Compound & Symmetry & Case & Method & Remark & Result & experiment \\
\hline
BaPd2P2 & I4/mmm & wavelength: 633, thickness: 10 & PBEsol & - & yellowness b* 15; chroma C* 16; share of sunlight that a flat surface absorbs 45 %; transmittance of daylight through a film 10 nm thick 58 %; width of the hyperbolic range of photon energy 0.00 eV; contrast of the reflectance between polarisations at 633 nm 21 points & - \\
rhombohedral RbNbP$_2$O$_8$ & R-3, #148 & temperature: 300 & Boltzmann equation in r2SCAN & - & mean lattice thermal conductivity in r2SCAN at 300 K 1.3 W/(m K); lattice thermal conductivity in its worst direction at 300 K by the Boltzmann equation in r2SCAN 0.57 W/(m K); ratio of the best direction's lattice thermal conductivity to the worst's at 300 K by the Boltzmann equation in r2SCAN 2.93; mean width of the phonons, as a share of their frequency, at 300 K by the Boltzmann equation in r2SCAN 4.6 %; share of the lattice thermal conductivity that is tunnelling between modes at 300 K by the Boltzmann equation in r2SCAN 22 % & - \\
orthorhombic AuRbTe & Pmma, #51 & - & r2SCAN+rVV10 & - & static dielectric constant 9.0 & - \\
Zr11Rh7 & P1 & - & r²SCAN & - & density 8.29 g/cm³; cohesive energy 6.21 eV/atom; states at Fermi level 0.882 per eV per atom & - \\
BaHfCl6 & R-3 & - & r²SCAN & - & formation energy -2.42 eV/atom & - \\
Ruddlesden–Popper SnCs$_2$I$_4$ & - & - & HSE06 & - & theoretical least direct gap 1.17 eV & - \\
monoclinic CsSbS$_2$ & C2/c, #15 & - & r2SCAN+rVV10 & - & volume 35.5 Å³/atom & CsSbS2 (P21/c): volume 32.64 Å³/atom (diffraction) \\
Bi2InS4I & C2/m & - & HSE06 & - & theoretical band gap 2.04 eV & - \\
monoclinic VNbCaO$_6$ & Cm, #8 & - & r2SCAN+rVV10 & - & volume 12.8 Å³/atom & - \\
cubic ZrRb$_2$Br$_6$ & Fm-3m, #225 & - & r2SCAN+rVV10 & - & formation energy -1.86 eV/atom & - \\
rhombohedral SnSb$_2$Br$_2$ & R-3m, #166 & - & r2SCAN with independent particles and rev-vdW-DF2's gap, where absorption reaches 1 per μm & 0.60 eV above the gap & photon energy at which absorption reaches 1 per μm 0.79 eV & - \\
TeCl4F2 & I4/m & - & r2SCAN+D4 & - & net magnetic moment 0.00 μB/atom & - \\